DFT results

## PbTe2Zn in P-6m2
PBE+D3(BJ) results
formation energy: -0.1 eV/atom

## GeIrNiSi in Pm
DFT (PBEsol) results
formation energy: -0.5 eV/atom

## AlInSeTe2 in R3m
MACE-MPA-0 (machine-learned potential) results
remark: doubtful: it includes the strain energy of another functional's geometry
formation energy: -0.4 eV/atom

## In3Li5O4 in C2/m
SCAN results
remark: doubtful: it includes the strain energy of another functional's geometry
formation energy: -1.3 eV/atom

## Ni4O8PbTi in F-43m
DFT-LDA results
remark: not the ground state; doubtful: it includes the strain energy of another functional's geometry
formation energy: -1.5 eV/atom

## ordered ZrGe0.5Si0.5O4 in Cmm2
LAK results
remark: doubtful: it includes the strain energy of another functional's geometry
formation energy: -2.9 eV/atom

## Au2In in P6_3/mmc
WC results
formation energy: -0.1 eV/atom

## AgAl2CuSe4 in I-4
SCAN results
remark: doubtful: it includes the strain energy of another functional's geometry
formation energy: -0.7 eV/atom

## In3NTe3 in P-62m
DFT (PBE) results
formation energy: 0.2 eV/atom

## BSb2Sc in P3m1
DFT (PBE) results
formation energy: 0.2 eV/atom

## SbSc in P6_3/mmc
PET-OMat-S (machine-learned potential) results
formation energy: -0.7 eV/atom
experimental value: SbSc (Fm-3m): formation enthalpy -224 kJ/mol (298 K, direct synthesis calorimetry)

## In5GaP6 in P31m
PET-OMat-S (machine-learned potential) results
formation energy: -0.3 eV/atom

## B2Co3Zr in P6/mmm
PET-OMat-S (machine-learned potential) results
formation energy: -0.6 eV/atom

## CGeNbSn in R3m
DFT-LDA results
formation energy: 0.4 eV/atom

## ordered InTe0.5Se0.25S0.25 in P3m1
PET-OMat-S+D3(BJ) (machine-learned potential) results
formation energy: -0.4 eV/atom

## ordered In0.4Ga0.2Al0.4N in R3m
PET-MAD-S 1.6 (machine-learned potential) results
formation energy: -0.7 eV/atom